{"formula": "MnCo2Sn intermetallic", "sg": "P4/mmm", "xc": "HSE03", "remark": "doubtful", "V/N [Å3/atom]": 14.5, "measured": "MnCo2Sn (Fm-3m): volume = 13.57 Å³/atom (diffraction)"}
{"formula": "Bi2VSbO8", "sg": "I-4", "case": "1 + 1 superlattice", "xc": "HSE06", "V/N [Å3/atom]": 13.2}
{"formula": "TiNbBi intermetallic", "sg": "P4/nmm", "xc": "PBEsol", "V/N [Å3/atom]": 19.2}
{"formula": "Cs5KSbAs", "sg": "P3m1", "case": "2 + 2 superlattice", "xc": "PET-OMat-S (machine-learned potential)", "V/N [Å3/atom]": 52.4}
{"formula": "CaAuBi intermetallic", "sg": "P63mc", "xc": "SevenNet-0 (machine-learned potential)", "V/N [Å3/atom]": 27.2, "measured": "CaAuBi (F-43m): volume = 26.80 Å³/atom (diffraction)"}
{"formula": "Ti2In intermetallic", "sg": "Cmcm", "xc": "PBEsol", "V/N [Å3/atom]": 17.8}
{"formula": "TiNiGeSi", "sg": "Pm", "xc": "SevenNet-0 (machine-learned potential)", "V/N [Å3/atom]": 14.6}
{"formula": "Pd2NiPtSi2", "sg": "Pmm2", "case": "3 + 3 superlattice", "xc": "MACE-MPA-0 (machine-learned potential)", "V/N [Å3/atom]": 14.1}